Calculated properties

Q: What does r²SCAN give for CsAuSn2Sb (I4mm)?
A: The enthalpy of formation is -0.3 eV per atom.

In the lab, MnTe (P63/mmc) shows an optical gap of 1.35 eV (hexagonal, 80 K, optical absorption).
Task: estimate the HSE result for α-manganese telluride (#194).
Answer: calculated energy gap 1.4 eV

Task: estimate the r²SCAN result for LuF2 (#225).
Answer: average volume per atom 14 Å3/atom

Q: What does r²SCAN give for SmAu4Cd3 (Im-3m) (remark: 4f moments left out)?
A: The net spin moment is 0.0 μ_B/atom.

Task: estimate the r²SCAN+U result for Ba3VSiO7 (#4).
Answer: calculated energy gap 1.9 eV

In the lab, Li2SiO3 (Cmc21) shows a volume of 9.83 Å³/atom (298 K, diffraction).
Task: estimate the GGA-PBE result for Li2SiO3 (C2/c).
Answer: average volume per atom 8 Å3/atom

Task: estimate the r²SCAN+rVV10 result for Rb2Te5 (#63).
Answer: average volume per atom 39 Å3/atom

Q: What does r²SCAN give for HgMo2F6 (#225)?
A: The calculated density is 5.86 g/cm3, the energy above the convex hull of competing phases is 149 meV/atom and the atomisation energy per atom is 4.05 eV per atom.